Calculated properties

We ran HSE06+D3 on anticotunnite Cs2Se and found that its average volume per atom is 41.1 Å³/atom. When Ga2TiO5 in Pnma is calculated with DFT (r2SCAN), the average volume per atom is 10.3 Å³/atom. We ran vdW-DF-cx on rhombohedral Y3Se4 in R3m, no. 160 and found that its average volume per atom is 26.4 Å³/atom. When rhombohedral Sr3Ga2O6 in R-3, no. 148 is calculated with DFT (r2SCAN), the average volume per atom is 16.2 Å³/atom. We ran hybrid DFT (HSE06) on rhombohedral InNbO3 in R-3, no. 148 and found that its average volume per atom is 19.0 Å³/atom. When orthorhombic Ho2Ni2Al in Immm, no. 71 is calculated with DFT (r2SCAN), the average volume per atom is 18.2 Å³/atom. We ran DFT (r2SCAN) on trigonal Ti3PO2 in P-3m1, no. 164 and found that its average volume per atom is 11.7 Å³/atom. We ran DFT (r2SCAN) on Cu3Au-type MnNi3 and found that its average volume per atom is 11.2 Å³/atom. When it is measured, the volume is 11.60 Å³/atom (diffraction). We ran DFT (r2SCAN) on rhombohedral ThHg6 in R-3, no. 148 and found that its average volume per atom is 25.0 Å³/atom. When orthorhombic Sc2SiS in Cmcm, no. 63 is calculated with r2SCAN+rVV10, the average volume per atom is 17.8 Å³/atom. We ran DFT (r2SCAN) on monoclinic BiP5 in P21/m, no. 11 and found that its average volume per atom is 22.2 Å³/atom. When hexagonal VS in P63/mmc, no. 194 is calculated with DFT (r2SCAN), the average volume per atom is 15.7 Å³/atom. As measured, VS (P63/mmc) has a volume of 14.21 Å³/atom (diffraction). We ran DFT (r2SCAN) on Li3Sc5O8 in P-4m2 and found that its average volume per atom is 10.1 Å³/atom. We ran r2SCAN+U on tetragonal WMo2O6 in P42/mnm, no. 136 and found that its average volume per atom is 11.9 Å³/atom. We ran r2SCAN+rVV10 on monoclinic La2N2S in C2/c, no. 15 and found that its average volume per atom is 18.9 Å³/atom. When rhombohedral CdAlSbTe in R3m, no. 160 is calculated with r2SCAN+rVV10, the average volume per atom is 31.6 Å³/atom. We ran r2SCAN+rVV10 on monoclinic SrCaLaBiO6 in P21, no. 4 and found that its average volume per atom is 14.7 Å³/atom. When monoclinic Tb2Fe12P7 in Pm, no. 6 is calculated with DFT (r2SCAN), the average volume per atom is 12.9 Å³/atom. We ran r2SCAN+rVV10 on trigonal Ge2Sb2S5 in P-3m1, no. 164 and found that its average volume per atom is 22.8 Å³/atom. We ran r2SCAN+rVV10 on tetragonal ThP2S6 in P42/m, no. 84 and found that its average volume per atom is 26.2 Å³/atom. When rhombohedral Zr8O3N2 in R-3m, no. 166 is calculated with DFT (r2SCAN), the average volume per atom is 14.8 Å³/atom. When ZnAlSbS in R3m is calculated with r2SCAN+rVV10, the average volume per atom is 24.4 Å³/atom. When orthorhombic KAgCd in Imma, no. 74 is calculated with DFT (r2SCAN), the average volume per atom is 26.7 Å³/atom. We ran DFT-PBEsol on monoclinic Ti2Si2O7 in C2/m, no. 12 and found that its average volume per atom is 10.9 Å³/atom. When monoclinic Li2SbF5 in Cm, no. 8 is calculated with optB86b-vdW, the average volume per atom is 14.2 Å³/atom. We ran hybrid DFT (HSE06) on tetragonal Ga2GeTe in I-42d, no. 122 and found that its average volume per atom is 26.8 Å³/atom. We ran HSE06+D3 on LaOSe in Cmce and found that its average volume per atom is 20.0 Å³/atom. When NaNbS2 in P63/mmc is calculated with DFT (r2SCAN), the average volume per atom is 17.8 Å³/atom. Experimentally, NaNbS2 (P63/mmc) has a volume of 17.81 Å³/atom (diffraction). When spinel CdSc2Se4 is calculated with r2SCAN+rVV10, the average volume per atom is 25.3 Å³/atom. When triclinic Li2Sr2Si5O13 in P-1, no. 2 is calculated with DFT (r2SCAN), the average volume per atom is 13.0 Å³/atom. We ran DFT (r2SCAN) on kappa-phase Zr9Mo4Co and found that its average volume per atom is 20.1 Å³/atom. We ran DFT (r2SCAN) on triclinic Ba2La2MgZr3O12 in P1, no. 1 and found that its average volume per atom is 14.1 Å³/atom.